Calculated properties

RPBE run on orthorhombic ZrSiO4 (Pmc2_1, orthorhombic) finished: formation energy per atom = -2.68 eV atom⁻¹ [measured: ZrSiO4 (phase not stated): formation enthalpy = -2033.4 kJ/mol, or -3.5125 eV/atom (298 K)]
MACE-MPA-0 (machine-learned potential) run on MoSiC2 (R3m) finished: formation energy per atom = 0.14 eV atom⁻¹
r²SCAN run on LiAsSe2 (C2/m) finished: formation energy per atom = -0.63 eV atom⁻¹
MACE-MPA-0 (machine-learned potential) run on monoclinic InGaAs2 (Cm, monoclinic) finished: formation energy per atom = -0.28 eV atom⁻¹
PW91 run on trigonal In6P3As2Sb (P3m1, trigonal) finished: formation energy per atom = -0.20 eV atom⁻¹
rVV10 run on trigonal Re2STe3 (P3m1, trigonal) finished: formation energy per atom = 0.20 eV atom⁻¹
MACE-MPA-0 (machine-learned potential) run on trigonal RuCoNiSi6 (P3m1, trigonal) finished: formation energy per atom = -0.39 eV atom⁻¹
GGA-PBEsol run on hexagonal YGa2 (P6/mmm, hexagonal) finished: formation energy per atom = -0.72 eV atom⁻¹ [measured: formation enthalpy = -204 kJ/mol (give or take 0.024, by direct synthesis calorimetry)]
revPBE run on tetragonal Sr2RuNbO6 (I4/m, tetragonal) finished: formation energy per atom = -2.47 eV atom⁻¹
LAK run on cubic MoMn (Pm-3m, cubic) (remark: doubtful: it includes the strain energy of another functional's geometry) finished: formation energy per atom = 0.63 eV atom⁻¹
GGA-PBEsol run on ScGa2Al3N6 (Cm) finished: formation energy per atom = -1.18 eV atom⁻¹
GGA-PBE run on triclinic Li2BiAsF12 (P-1, triclinic) finished: formation energy per atom = -2.27 eV atom⁻¹
GGA-PBEsol run on monoclinic ZrSnGe2O8 (P2/m, monoclinic) finished: formation energy per atom = -2.15 eV atom⁻¹
GGA-PBEsol run on CoMnP (Pnma) finished: formation energy per atom = -0.72 eV atom⁻¹
WC run on rhombohedral Na2Sr6BiSbO12 (R-3, rhombohedral) (remark: doubtful: it includes the strain energy of another functional's geometry) finished: formation energy per atom = -2.30 eV atom⁻¹
WC run on NiAgCu2 (R-3m) finished: formation energy per atom = 0.15 eV atom⁻¹
r²SCAN run on trigonal ZrSi3O8 (P3m1, trigonal) (remark: doubtful: it includes the strain energy of another functional's geometry) finished: formation energy per atom = -3.08 eV atom⁻¹
r²SCAN run on monoclinic W3Ru2Si10 (C2/m, monoclinic) finished: formation energy per atom = -0.28 eV atom⁻¹
GGA-PBE run on CoPt (P63/mmc) (remark: doubtful: it includes the strain energy of another functional's geometry) finished: formation energy per atom = -0.03 eV atom⁻¹ [measured: CoPt (P4/mmm): formation enthalpy = -25 kJ/mol (thermochemical compilation)]
SevenNet-l3i5 (machine-learned potential) run on monoclinic CuZn2O3 (C2, monoclinic) finished: formation energy per atom = -1.04 eV atom⁻¹
PET-OMat-S (machine-learned potential) run on TiNi3Al2 (P-3m1) finished: formation energy per atom = -0.60 eV atom⁻¹
PW91 run on Ge2Bi2Te5 (Cm) (remark: doubtful: it includes the strain energy of another functional's geometry) finished: formation energy per atom = -0.11 eV atom⁻¹ [measured: Ge2Bi2Te5 (P-3m1): formation enthalpy = -210 kJ/mol (powder, 298 K, EMF of concentration cells)]
DFT-LDA run on tetragonal YTaO4 (P-4m2, tetragonal) (remark: doubtful: it includes the strain energy of another functional's geometry) finished: formation energy per atom = -3.55 eV atom⁻¹ [measured: YTaO4 (M' monoclinic, P2/c): formation enthalpy = -2067 kJ/mol (powder, 298 K, oxide melt solution calorimetry with literature oxide enthalpies)]
r²SCAN run on monoclinic NbWTiVO8 (Cm, monoclinic) (remark: doubtful: it includes the strain energy of another functional's geometry) finished: formation energy per atom = -2.64 eV atom⁻¹
MACE-MPA-0 (machine-learned potential) run on trigonal SnWS2Te2 (P3m1, trigonal) (remark: doubtful: it includes the strain energy of another functional's geometry) finished: formation energy per atom = -0.17 eV atom⁻¹
GGA-PBEsol run on Ni4AgCuSn2 (Pm) finished: formation energy per atom = -0.08 eV atom⁻¹
rev-vdW-DF2 run on trigonal ScGe2SbTe5 (P3m1, trigonal) finished: formation energy per atom = -0.42 eV atom⁻¹
PET-OMAD-S (machine-learned potential) run on trigonal Au2Ga2Se3Te (P3m1, trigonal) (remark: doubtful: it includes the strain energy of another functional's geometry) finished: formation energy per atom = -0.06 eV atom⁻¹
revPBE run on CaF2-type PtIn2 finished: formation energy per atom = -0.47 eV atom⁻¹
GGA-PBE run on orthorhombic InGaPBi (Pmm2, orthorhombic) finished: formation energy per atom = -0.05 eV atom⁻¹
PET-MAD-S 1.6 (machine-learned potential) run on rhombohedral ZrTiC (R3m, rhombohedral) finished: formation energy per atom = -0.70 eV atom⁻¹
r2SCAN+rVV10 run on rhombohedral Hf2Zr2TiO10 (R-3m, rhombohedral) (remark: doubtful: it includes the strain energy of another functional's geometry) finished: formation energy per atom = -3.63 eV atom⁻¹